{"compound": "Cd2Hg2ZnSe3S2", "space_group": "Cm", "method": "evGW0@r²SCAN", "calculated direct gap E_g,dir [eV]": 0.863}
{"compound": "Na2ZnBr4", "space_group": "Cmmm", "system": "-1% biaxial strain in the (001) plane", "method": "GLLB-SC", "calculated direct gap E_g,dir [eV]": 5.526}
{"compound": "BiAlCl6", "space_group": "R-3", "method": "BEEF-vdW", "calculated direct gap E_g,dir [eV]": 3.379}
{"compound": "C6H4F8N2O6", "space_group": "P-1", "system": "-1.5% uniaxial strain along [100]", "method": "r²SCAN+D3(BJ)", "calculated direct gap E_g,dir [eV]": 4.950}
{"compound": "Sn2Pt3S5Se5", "space_group": "P3m1", "method": "HSE06+D3", "calculated direct gap E_g,dir [eV]": 1.647}
{"compound": "B1 cadmium monoxide", "system": "+1% biaxial strain in the (110) plane", "experiment": "unstrained CdO (Fm-3m): smallest direct gap 2.3 eV (approximate)", "method": "DFT-HSE06", "calculated direct gap E_g,dir [eV]": 2.151, "strain-induced change in total energy [meV per atom]": 1.762, "mean biaxial stress (tension positive) [GPa]": 2.158}
{"compound": "ordered Hf0.25Zr0.25Ti0.5SSe", "space_group": "C2/m", "system": "at 4 GPa", "method": "HSE06+D3(BJ)", "remark": "doubtful: the k-points may have missed a band edge, or a crossing of bands", "calculated direct gap E_g,dir [eV]": 0.205}
{"compound": "In3Al5Sb7As", "space_group": "R3m", "system": "on the lattice of Ga3Al5Sb7As", "method": "DFT-HSE06", "calculated direct gap E_g,dir [eV]": 0.501}
{"compound": "UH2O4", "space_group": "Cmce", "method": "TASK", "calculated direct gap E_g,dir [eV]": 2.447}
{"compound": "Cd6S2SeTe3", "space_group": "Cm", "system": "+1% biaxial strain in the (001) plane", "method": "GW (G0W0@r²SCAN)", "calculated direct gap E_g,dir [eV]": 1.300}
{"compound": "C26H18N4Ni", "space_group": "Cmc21", "system": "at 1.5 GPa", "method": "DFT-HSE06", "calculated direct gap E_g,dir [eV]": 2.086, "directionally averaged hole effective mass (harmonic mean) [m0]": 1.839}
{"compound": "SrSn3Ti4O12", "space_group": "Amm2", "method": "DFT-HSE06", "calculated direct gap E_g,dir [eV]": 2.378}
{"compound": "C8H14O6Se2", "space_group": "P-1", "system": "on the lattice of C8H14O6S2", "method": "r²SCAN+D3(BJ)-ATM", "calculated direct gap E_g,dir [eV]": 4.797}
{"compound": "pentacene", "space_group": "P-1", "system": "at 0.5 GPa", "experiment": "C22H14 (P-1) at ambient pressure: optical gap 1.78 eV (10 K, reflectance and transmission)", "method": "DFT (LDA)", "calculated direct gap E_g,dir [eV]": 0.660}
{"compound": "monoclinic barium bismuth oxide", "space_group": "C2/m", "system": "+1.8% shear strain between [010] and [100]", "method": "DFT-r2SCAN", "calculated direct gap E_g,dir [eV]": 1.239}
{"compound": "ZrTiGe2O8", "space_group": "I-4", "system": "+2.4% biaxial strain in the (001) plane", "method": "DFT-HSE06", "calculated direct gap E_g,dir [eV]": 4.091, "directionally averaged hole effective mass (harmonic mean) [m0]": 0.948, "strain-induced change in total energy [meV per atom]": 17.02, "mean biaxial stress (tension positive) [GPa]": 11.14}
{"compound": "Mg2Al2Se5", "space_group": "P-3m1", "system": "at 2 GPa", "method": "SCAN+rVV10", "calculated direct gap E_g,dir [eV]": 1.965}
{"compound": "C8H10N2", "space_group": "P21/c", "method": "non-SCC DFTB+LJ (tight binding)", "calculated direct gap E_g,dir [eV]": 8.192}
{"compound": "barium hexafluorostannate", "space_group": "Fm-3m", "system": "-0.8% biaxial strain in the (111) plane", "method": "DFT-HSE06", "calculated direct gap E_g,dir [eV]": 8.149, "strain-induced change in total energy [meV per atom]": 0.340, "mean biaxial stress (tension positive) [GPa]": -0.220}
{"compound": "Tl2VSCl5", "space_group": "I4mm", "method": "DFT-HSE06", "calculated direct gap E_g,dir [eV]": 2.102}
{"compound": "beta-gallium sesquiselenide", "space_group": "Cc", "system": "+3.6% shear strain between [100] and [010]", "experiment": "unstrained Ga2Se3 (β, Cc): band gap 1.98 eV (300 K, electrical)", "method": "DFT-HSE06", "calculated direct gap E_g,dir [eV]": 2.104}
{"compound": "HgInAsSe", "space_group": "R3m", "method": "DFT-HSE06", "calculated direct gap E_g,dir [eV]": 0.225}
{"compound": "In2Ga5P6Sb", "space_group": "R3m", "system": "+1.5% biaxial strain in the (0001) plane", "method": "DFT-HSE06", "calculated direct gap E_g,dir [eV]": 0.700, "strain-induced change in total energy [meV per atom]": 4.945, "mean biaxial stress (tension positive) [GPa]": 2.421}
{"compound": "C15H10Se2", "space_group": "P-1", "method": "DD-r²SCANH", "calculated direct gap E_g,dir [eV]": 2.616}